First-principles data

PbFe<sub>2</sub>ZrO<sub>6</sub> (R3); HSE03; calculated minimum direct energy gap 2.574 eV; max. atomic spin moment m<sub>s</sub> 4.137 μ_B
wurtzite H<sub>4</sub>NF, biaxial ε<sub>∥</sub> = +0.5%, (0001) plane; r²SCAN; calculated minimum direct energy gap 6.798 eV
monoclinic tungsten trioxide (P2<sub>1</sub>/c), (001)-plane biaxial strain: +1.6%, cell clamped out of plane; GGA-PBE; calculated minimum direct energy gap 1.423 eV [expt.: unstrained WO3 (P21/c): smallest direct gap = 3.5 eV (direct optical gap, photoelectrochemical)]
ordered Ge<sub>0.25</sub>Si<sub>0.75</sub>O<sub>2</sub> (Cmmm), shear strain of +3.38% between the [010] and [001] directions; GW (G₀W₀@PBE); calculated minimum direct energy gap 6.603 eV
wurtzite Si<sub>0.5</sub>Ge<sub>0.5</sub>; PBE0@PBE; calculated minimum direct energy gap 1.695 eV
Sn<sub>4</sub>S<sub>2</sub>TeSe (Pm); GGA-PBEsol; calculated minimum direct energy gap 0.688 eV
SnPbGe2Se4 (Pm), +0.75% biaxial strain in the (001) plane; HSE03; calculated minimum direct energy gap 1.000 eV
Ga<sub>2</sub>Al<sub>2</sub>SbAs<sub>3</sub> (Fmm2); GGA-PBE; calculated minimum direct energy gap 0.754 eV
GaAl7As4Sb4 (Cm), +1.5% biaxial strain in the (100) plane; HSE06@PBE; calculated minimum direct energy gap 1.024 eV
ordered LaI<sub>1.5</sub>Br<sub>1.5</sub> (P-6), biaxial ε<sub>∥</sub> = -3%, (11-20) plane; HSE; calculated minimum direct energy gap 3.521 eV
Cu<sub>2</sub>HgSnS<sub>4</sub> (Pmn2<sub>1</sub>); HSEsol; calculated minimum direct energy gap 0.566 eV [expt.: Cu2HgSnS4 (I-42m): band gap = 0.83 eV (powder, UV/Vis/NIR diffuse reflectance)]
MgZn5Se3Te3 (P3m1), +3.38% shear strain between [11-20] and [0001]; vdW-DF-cx; calculated minimum direct energy gap 0.748 eV
zinc-blende GaAs (F-43m); r²SCAN; calculated minimum direct energy gap 0.945 eV [expt.: band gap = 1.35 eV (cubic)]
Ba<sub>2</sub>TiPbO<sub>6</sub> (Amm2); HSE; calculated minimum direct energy gap 2.534 eV
SnPt<sub>2</sub>S<sub>6</sub> (P-3m1); DFT-LDA; calculated minimum direct energy gap 1.004 eV
TiSiO4 (Cmmm), on the lattice of SnSiO4; PBEsol+U; calculated minimum direct energy gap 1.328 eV
tin dioxide (P4<sub>2</sub>/nmc); HSE; calculated minimum direct energy gap 2.684 eV [expt.: SnO2 (P42/mnm): band gap = 3.6 eV (bulk)]
triclinic Al5GaWO12 (P1); GGA-PBEsol; calculated minimum direct energy gap 3.040 eV
Ba<sub>2</sub>BiTaO<sub>6</sub> (Fm-3m); HSEsol; calculated minimum direct energy gap 3.554 eV [expt.: Ba2BiTaO6 (R-3): band gap = 3.2 eV (film, 40 nm, optical absorption)]
magnesium metasilicate ilmenite; HSE; calculated minimum direct energy gap 8.139 eV [expt.: MgSiO3 (enstatite, Pbca): band gap = 8.8 eV (300 K, normal-incidence specular reflectance)]
cubic NaGeI<sub>3</sub>; HSE; calculated minimum direct energy gap 0.341 eV
wurtzite aluminum phosphide, with the lattice vectors of GaP; HSE; calculated minimum direct energy gap 3.231 eV [expt.: unstrained AlP (F-43m): smallest direct gap = 3.6 eV (298 K, at zone centre)]
rhombohedral RbGeI3 (R3m); PBEsol+D3(BJ); calculated minimum direct energy gap 0.291 eV
Cs3La3Si2Br4 (Cc); r²SCAN; calculated minimum direct energy gap 0.882 eV
Sr2TiSnO6 (I4/m), -4.5% biaxial strain in the (100) plane, other dimensions held; optB88-vdW; calculated minimum direct energy gap 3.414 eV
YLiOSe (P3m1), with the lattice vectors of YLiOTe; PBE0@PBE; calculated minimum direct energy gap 2.739 eV
CuSn2SbBr8 (P4mm); HSE; calculated minimum direct energy gap 1.555 eV
GeSe, sheet, +3% biaxial strain in its plane; PBEsol+SOC; calculated minimum direct energy gap 1.126 eV
Ge<sub>2</sub>Si (P3m1); GW (G₀W₀@PBE); calculated minimum direct energy gap 1.172 eV
InGa3N4 (P3m1); GW (G₀W₀@PBE); calculated minimum direct energy gap 1.435 eV [expt.: In0.25Ga0.75N (alloy, wurtzite, P63mc): band gap = 2.71 eV (film, spectroscopic ellipsometry)]
Na3As-type sodium antimonide, under 8 GPa pressure; HSE06@PBE; calculated minimum direct energy gap 1.810 eV [expt.: Na3Sb (α, P63/mmc) at ambient pressure: band gap = 1.1 eV]
Hg<sub>3</sub>Zn<sub>3</sub>S<sub>5</sub>Se (P3m1), biaxial ε<sub>∥</sub> = -2%, (0001) plane; HSE; calculated minimum direct energy gap 0.421 eV